{"compound": "MgTe2", "space_group": "#58", "system": "(010) facet, 14.1 Å film", "method": "HISS+SOC", "electron affinity [eV]": 3.72}
{"compound": "Zn4AgSc", "space_group": "#186", "method": "PBEsol", "remark": "doubtful", "energy of mixing from ScZn2 and AgZn2 in the P63/mmc structure [meV/atom]": -16.35}
{"compound": "post-perovskite MgGeO3", "system": "Pt_Ge defect, 1 in 6", "method": "vdW-DF-cx", "remark": "doubtful: it includes the strain energy of another functional's geometry", "substitution energy [eV]": 3.55}
{"compound": "ordered SnS1.2Se0.8", "space_group": "#156", "system": "neutral V_Sn defect (site 1 of 5), 45-atom cell", "measured": "undoped SnS1.2Se0.8 (alloy, P-3m1): optical gap 1.71 eV (300 K, piezoreflectance)", "method": "r2SCAN+D3(BJ)", "calculated widest gap near the Fermi level [eV]": 0.336, "calculated gap between filled and empty levels [eV]": 0.336}